* tungsten dinitride (WN2) in P6422: PET-MAD-S 1.6+D3(BJ) (machine-learned potential) mean atomic volume 20.6 Å3/atom [expt.: WN2 (R-3m): volume 13.18 Å³/atom (diffraction)]
* InGaP2 in R3m, neutral P antisite on the In site (site 1 of 4), 48-atom cell: DFT-PBEsol (remark: doubtful) net magnetic moment of the simulation cell (spin only) 0.125 μ_B, largest on-site spin moment 0.038 μ_B
* Zr2Pt2GaBi(110) slab in I-42d, 8.9 Å film: DFT-r2SCAN (remark: doubtful: the gap is so narrow that the bands may be crossed or inverted) theoretical energy gap 0.02 eV
* U2Pt2Sn in P4/mbm: DFT-HSE06 formation energy -1.14 eV per atom